formula	symmetry	system	method	remark	result	experiment
monoclinic GaN4Sc2Y	C2/m	-	MACE-MPA-0 (machine-learned potential)	-	min. optical phonon freq. at Γ (imag. as negative) -175.5 1/cm	-
tetragonal AlNi3Zn2	P4/mmm	-	DFT-PBE	-	volume 12.1 Å³ per atom	-
orthorhombic CrO4V	Cmmm	initial space group P2/m	rSCAN	doubtful: it includes the strain energy of another functional's geometry	energy relative to the Cmmm phase 0.08 meV per atom	-
tetragonal Ge2MgO4Sn	P4mm	under 6 GPa pressure	rVV10	-	unit cell dimension a 3.770 Å; c lattice constant 7.891 Å; crystal density 5.215 g/cc; nearest-neighbor distance averaged over all atoms 2.067 Å; shortest bond length from Ge to its first coordination sphere 2.100 Å; maximum first-shell bond length around germanium 2.110 Å	-
rhombohedral In2O6PbZr	R32	-	DFT-PBE	-	electron band mass 0.91 m_e	-
cubic PbZrO3	Pm-3m	-	DFT (LDA)	doubtful	mh* (harmonic average over directions) 1.622 m_e	-
orthorhombic MoW	Cmme	under biaxial strain of +1.6% in the (001) plane, other dimensions fixed	DFT-PBEsol	-	near-Fermi-level density of states (DOS, window half-width ≈ 0.2 eV) 0.554 states/eV per atom; E_strained − E_unstrained 16.48 meV per atom; half-trace of the in-plane stress tensor (compression negative) 10.14 GPa	-
orthorhombic BReTi	Fmmm	-	MACE-MPA-0 (machine-learned potential)	without LO-TO splitting	maximum zone-center phonon frequency (no LO-TO splitting) 443 1/cm	-
InGaSb2	Pmc21	-	DFT-PBE	doubtful	Hill-averaged shear modulus GH 22.14 GPa; modulus of elasticity (Hill average) 56.13 GPa; ν_VRH 0.268; empirically estimated Vickers hardness 3.344 GPa; vL (polycrystal) 3.608 km/s; vt (polycrystal) 2.033 km/s	-
trigonal Hg2STe	P3m1	(0001) biaxial strain, ε = +0.5%	DFT-PBEsol	-	εzz (z normal to the (0001) plane) -0.409 %	-
trigonal MoReS8W2	P3m1	(11-20) biaxial strain, ε = +0.8%	PBE+D3(BJ)	-	unit cell dimension a 3.166 Å; c lattice constant 24.24 Å; crystal density 7.188 g/cc; nearest-neighbor distance averaged over all atoms 2.403 Å; shortest bond length from Re to its first coordination sphere 2.392 Å; maximum first-shell bond length around rhenium 2.400 Å	-
monoclinic GaIn3N4	Pm	(001) biaxial strain, ε = -1.5%	DFT (LDA)	doubtful: the gap is so narrow that the bands may be crossed or inverted	theoretical electronic band gap 0.14 eV	-
cubic InS	Fm-3m	-	WC	-	density of states at the Fermi level 0.527 states/eV per atom; mean Fermi velocity ⟨vF⟩ 7.544 10⁵ m/s	-
trigonal S3SeVW	P3m1	uniaxial strain ε = +3% along [11-20]	PBE+D3(BJ)	-	magnetic moment per atom 0.14 μB per atom	-
CaPt2Cd	Fm-3m	-	DFT-r2SCAN	-	ΔEf -0.59 eV atom⁻¹	-
InGa2AlS4	P3m1	-	DFT-r2SCAN	doubtful: it includes the strain energy of another functional's geometry	ΔEf -0.80 eV atom⁻¹	-
zincblende BeO	-	under biaxial strain of +1.6% in the (111) plane, other dimensions fixed	WC	-	E_strained − E_unstrained 5.906 meV per atom; half-trace of the in-plane stress tensor (compression negative) 8.505 GPa	-
monoclinic HgMnSe2	Cm	uniaxial strain ε = +3% along [001]	PBE0	-	theoretical electronic band gap 1.61 eV	-
cubic CO4Si	F-43m	-	DFT-PBE	-	bulk modulus 178 GPa	-
hexagonal C2GaNb	P6_3mc	-	RPBE	doubtful: the gap is so narrow that the bands may be inverted	electron band mass 0.41 m_e	-
orthorhombic O6Pb2ScTa	Pmm2	under biaxial strain of +1% in the (001) plane, other dimensions fixed	DFT-PBEsol	-	E_strained − E_unstrained 2.523 meV per atom; half-trace of the in-plane stress tensor (compression negative) 3.326 GPa	-
triclinic BiO4Sb	P-1	under 5 GPa pressure	DFT-PBEsol	-	enthalpy with the P-4m2 phase taken as zero -278.0 meV per atom	-
hexagonal B4N3P	P-6m2	-	WC	doubtful: the gap is so narrow that the bands may be inverted	mh* (harmonic average over directions) 0.062 m_e	-
orthorhombic Cs2Pt3S2Se2	Fmm2	(001) biaxial strain, ε = +1%	DFT-PBEsol	-	maximum first-shell bond length around platinum 2.467 Å; εzz (z normal to the (001) plane) -1.126 %	-
PtS2	-	two-dimensional crystal	DFT-PBE	-	E_vac − E_CBM 4.61 eV	-
L12 Pt3Sc	-	-	DFT-PBE	-	near-Fermi-level density of states (DOS, window half-width ≈ 0.2 eV) 0.709 states/eV per atom; mean Fermi velocity ⟨vF⟩ 3.773 10⁵ m/s	-
monoclinic HfO2	C2/m	(100) biaxial strain, ε = +0.8%	vdW-DF2	doubtful	mh* (harmonic average over directions) 4.445 m_e	-
MoS2	-	two-dimensional crystal, -0.5% uniaxial strain along the shortest lattice vector	DFT-PBE	without LO-TO splitting	maximum zone-center phonon frequency (no LO-TO splitting) 460 1/cm	-
cubic perovskite F3RbZn	Pm-3m	-	rSCAN	-	volume 13.7 Å³ per atom	F3RbZn (P63/mmc): volume 14.50 Å³/atom (diffraction)
monoclinic NbPtSe4	P2/m	-	DFT (LDA)	-	near-Fermi-level density of states (DOS, window half-width ≈ 0.2 eV) 0.617 states/eV per atom	-
trigonal Al3CuPt	P3m1	(0001) biaxial strain, ε = +2%	PET-OMAD-S (machine-learned potential)	-	E_strained − E_unstrained 9.109 meV per atom; half-trace of the in-plane stress tensor (compression negative) 4.652 GPa	-
hexagonal N2NbZr	P-6m2	-	DFT (LDA)	-	volume 10.9 Å³ per atom	-